First-principles data

Formula; Symmetry; Functional; Remark; Volume [Å³ per atom]; observed
YTaN2O; Pmc2_1; LAK; -; 13.4; -
Ca2Pd3Pt3Al4; Cmmm; vdW-DF2; -; 19.3; -
Hg3Zn3Se4Te2; Cm; HSE06; -; 28.2; -
ordered CsMgZn3As2.5P0.5; Fmm2; SevenNet-l3i5 (machine-learned potential); -; 24.7; -
MgHgBeS3; P3m1; PBEsol; -; 20.5; -
SrAuBi; F-43m; PET-OMat-S (machine-learned potential); -; 31.0; SrAuBi (P63/mmc): volume = 28.80 Å³/atom (diffraction)
Rh8CoNi; P2/m; PET-OMat-S (machine-learned potential); -; 13.5; -
MgAg3Ga3; R-3; PET-OMat-S (machine-learned potential); -; 20.0; -
MgHg2Hf3Ti3Ag3; Cmm2; MACE-MPA-0 (machine-learned potential); -; 19.6; -
Mn3Fe4; C2/m; MEAM (force field); -; 12.0; -
D024 ZrPd3; P6_3/mmc; r²SCAN; -; 16.0; volume = 15.74 Å³/atom (diffraction)
α-cristobalite germanium dioxide; P4_12_12; r²SCAN; -; 14.7; GeO2 (P42/mnm): volume = 9.26 Å³/atom (diffraction)
TaCu5; P4/mmm; PET-OMat-S (machine-learned potential); -; 13.0; -
LuScO2; R-3m; r²SCAN; -; 15.9; -
Zn4S3Te; I-42m; PBEsol; -; 21.1; -
Au4In2Sb; R-3m; PET-MAD-S 1.6 (machine-learned potential); -; 22.2; -
ordered Bi4Se0.5S2.5; C2/m; rev-vdW-DF2; -; 28.7; -
NaErCl4; P2/c; MACE-MPA-0 (machine-learned potential); -; 28.4; -
SrCaSnO4; Cmcm; rigid-ion Morse (force field); -; 14.4; -
NaSnF2Br; P2_1/m; PET-MAD-S 1.6 (machine-learned potential); -; 20.7; -
ScAgSe2; P2_12_12_1; PET-OMat-S+D3(BJ) (machine-learned potential); -; 21.4; -
Sr2RuCoSi2; P-4m2; r²SCAN-L; -; 24.1; -
ordered Cd0.8Hg0.2Se0.2Te0.8; P1; LDA; -; 31.4; -
Lu2Sc2InN5; C2; HSE06; -; 12.5; -
InGa4AsSb4; Imm2; PET-MAD-S 1.6 (machine-learned potential); -; 28.8; -
BiSb3O2S4; Cm; PBEsol; -; 20.8; -
Mo2N3; Cm; PBEsol; -; 10.6; -
V3Pt2; Fmmm; r²SCAN; -; 14.0; -
Na3SbCo2O6; C2/m; PET-OMat-S (machine-learned potential); -; 11.5; -
Bi8Te9S3; Pm; HSE06+D3; -; 33.3; -
MgNi2In4; R-3m; r²SCAN; -; 20.7; -
AlB2SbAs2; Cm; PET-OMAD-S (machine-learned potential); doubtful: it relaxed to a cell whose proportions differ from the given one's by over 8%; 17.6; -